DFT results

With PET-OMAD-S (machine-learned potential), we obtain for intermetallic CoNiAl$_2$ (space group P4/mmm, no. 123) (at 6 GPa) (remark: without LO-TO splitting) a highest phonon wavenumber at q = 0 (without LO–TO splitting) of 396 cm⁻¹.

Calculations on CsK$_3$Cl$_4$ (cesium potassium chloride) (space group Pm$\bar{3}$m, no. 221) (+1.6% biaxial strain in the (001) plane, other dimensions held) with CHGNet 0.3.0 (machine-learned potential) (remark: without LO-TO splitting) yield a highest phonon wavenumber at q = 0 (without LO–TO splitting) of 159 cm⁻¹.

With PET-MAD-S 1.6 (machine-learned potential), we obtain for TiRuCN (space group Cm, no. 8) (remark: without LO-TO splitting) a highest phonon wavenumber at q = 0 (without LO–TO splitting) of 769 cm⁻¹.

With PBEsol, we obtain for GeHgSTe (space group P4/mmm) (remark: without LO-TO splitting) a highest phonon wavenumber at q = 0 (without LO–TO splitting) of 160 cm⁻¹.

With PET-OMat-S (machine-learned potential), we obtain for Co$_2$PtNiGe$_8$ (cobalt platinum nickel germanide) (space group C2/m, no. 12) (remark: without LO-TO splitting) a highest phonon wavenumber at q = 0 (without LO–TO splitting) of 236 cm⁻¹.

With PBE, we obtain for InBN$_2$ (space group R3m, no. 160) (remark: without LO-TO splitting) a highest phonon wavenumber at q = 0 (without LO–TO splitting) of 1137 cm⁻¹.

With r2SCAN, we obtain for intermetallic IrCuAl (space group P3m1, no. 156) (at 9 GPa) (remark: without LO-TO splitting) a highest phonon wavenumber at q = 0 (without LO–TO splitting) of 403 cm⁻¹.

Calculations on hcp Ru (space group P6$_3$/mmc, no. 194) with PBEsol (remark: without LO-TO splitting) yield a highest phonon wavenumber at q = 0 (without LO–TO splitting) of 268 cm⁻¹.

Calculations on SnAs$_2$S$_2$Te$_2$ (space group I$\bar{4}$m2, no. 119) with MACE-MPA-0 (machine-learned potential) (remark: without LO-TO splitting) yield a highest phonon wavenumber at q = 0 (without LO–TO splitting) of 255 cm⁻¹.

With PET-OMat-S (machine-learned potential), we obtain for GaAlNP (space group P3m1, no. 156) (+2% uniaxial strain along [0001]) (remark: without LO-TO splitting) a highest phonon wavenumber at q = 0 (without LO–TO splitting) of 508 cm⁻¹.

Calculations on InGaS2 (space group P-6m2) with PET-OMat-S+D3(BJ) (machine-learned potential) (remark: without LO-TO splitting) yield a highest phonon wavenumber at q = 0 (without LO–TO splitting) of 329 cm⁻¹.

With r2SCAN+D3(BJ), we obtain for a sheet of ScAsSe2Te (on the lattice of ScSbSe2Te) (remark: without LO-TO splitting) a highest phonon wavenumber at q = 0 (without LO–TO splitting) of 250 cm⁻¹.

Calculations on NiSi2 (space group Fm-3m) (+1.2% biaxial strain in the (001) plane) with PBE (remark: without LO-TO splitting) yield a highest phonon wavenumber at q = 0 (without LO–TO splitting) of 330 cm⁻¹.

With MACE-MPA-0 (machine-learned potential), we obtain for Ca$_2$SbNbO$_6$ (space group P4/mmm, no. 123) (remark: without LO-TO splitting) a highest phonon wavenumber at q = 0 (without LO–TO splitting) of 569 cm⁻¹.

Calculations on PtNiGe$_3$ (platinum nickel germanide) (space group P3m1, no. 156) with PET-OMat-S (machine-learned potential) (remark: without LO-TO splitting) yield a highest phonon wavenumber at q = 0 (without LO–TO splitting) of 202 cm⁻¹.

With PBE, we obtain for CdHgSSe (space group R3m) (remark: without LO-TO splitting) a highest phonon wavenumber at q = 0 (without LO–TO splitting) of 233 cm⁻¹.

With PBEsol, we obtain for SnSi$_2$CGe$_2$ (space group I$\bar{4}$m2, no. 119) (remark: without LO-TO splitting) a highest phonon wavenumber at q = 0 (without LO–TO splitting) of 513 cm⁻¹.

With PET-MAD-S 1.6 (machine-learned potential), we obtain for intermetallic Lu$_2$AgTl (space group Fm$\bar{3}$m, no. 225) (at 1.5 GPa) (remark: without LO-TO splitting) a highest phonon wavenumber at q = 0 (without LO–TO splitting) of 109 cm⁻¹.

Calculations on YScAlN$_3$ (yttrium scandium aluminum nitride) (space group P3m1, no. 156) with PBE (remark: without LO-TO splitting) yield a highest phonon wavenumber at q = 0 (without LO–TO splitting) of 647 cm⁻¹.

Calculations on SnGeSTe (space group R3m, no. 160) (-2.4% biaxial strain in the (0001) plane) with CHGNet 0.3.0 (machine-learned potential) (remark: without LO-TO splitting) yield a highest phonon wavenumber at q = 0 (without LO–TO splitting) of 161 cm⁻¹.

Calculations on PdRu3 (space group Pm-3m) with PBE+D3(BJ) (remark: without LO-TO splitting) yield a highest phonon wavenumber at q = 0 (without LO–TO splitting) of 221 cm⁻¹.

Experiment gives unstrained Sr2TiO4 (I4/mmm) a highest zone-centre phonon of 578 cm⁻¹ (powder, Raman). With PBE, we obtain for Ruddlesden-Popper Sr$_2$TiO$_4$ (space group I4/mmm, no. 139) (+2% biaxial strain in the (110) plane) (remark: without LO-TO splitting) a highest phonon wavenumber at q = 0 (without LO–TO splitting) of 518 cm⁻¹.

With PBEsol, we obtain for tetragonal YOCl (space group P4/nmm, no. 129) (-1.5% biaxial strain in the (001) plane) (remark: without LO-TO splitting) a highest phonon wavenumber at q = 0 (without LO–TO splitting) of 541 cm⁻¹.

With PBE, we obtain for GaAl$_2$N$_3$ (gallium aluminum nitride) (space group Immm, no. 71) (remark: without LO-TO splitting) a highest phonon wavenumber at q = 0 (without LO–TO splitting) of 630 cm⁻¹.

With SevenNet-l3i5 (machine-learned potential), we obtain for Ba$_2$ZrSnO$_6$ (barium zirconium tin oxide) (space group Fm$\bar{3}$m, no. 225) (remark: without LO-TO splitting) a highest phonon wavenumber at q = 0 (without LO–TO splitting) of 759 cm⁻¹.

Calculations on Ge$_7$Si (space group Amm2, no. 38) (+4.5% shear strain between [001] and [100]) with Tersoff (force field) (remark: without LO-TO splitting) yield a highest phonon wavenumber at q = 0 (without LO–TO splitting) of 428 cm⁻¹.

With PBE, we obtain for B2 TiPd (space group Pm-3m) (remark: without LO-TO splitting) a highest phonon wavenumber at q = 0 (without LO–TO splitting) of 164 cm⁻¹.

With optB88-vdW, we obtain for 1T-SnSSe (remark: without LO-TO splitting) a highest phonon wavenumber at q = 0 (without LO–TO splitting) of 289 cm⁻¹.

With AIREBO (force field), we obtain for a 2D sheet of C (+2% uniaxial strain in its plane, at right angles to a shortest lattice vector, other dimensions held) (remark: without LO-TO splitting) a highest phonon wavenumber at q = 0 (without LO–TO splitting) of 1762 cm⁻¹.

Calculations on CdZnF$_4$ (cadmium zinc fluoride) (space group Cmmm, no. 65) (-3% uniaxial strain along [100], other dimensions held) with PBEsol (remark: without LO-TO splitting) yield a highest phonon wavenumber at q = 0 (without LO–TO splitting) of 516 cm⁻¹.

With PBE, we obtain for CaMgZr$_2$P$_4$ (calcium magnesium zirconium phosphide) (space group P4/mmm, no. 123) (remark: without LO-TO splitting) a highest phonon wavenumber at q = 0 (without LO–TO splitting) of 386 cm⁻¹.

Calculations on Sr$_3$FeIrO$_6$ (strontium iron iridium oxide) (space group R$\bar{3}$c, no. 167) with CHGNet 0.3.0 (machine-learned potential) (remark: without LO-TO splitting) yield a highest phonon wavenumber at q = 0 (without LO–TO splitting) of 505 cm⁻¹.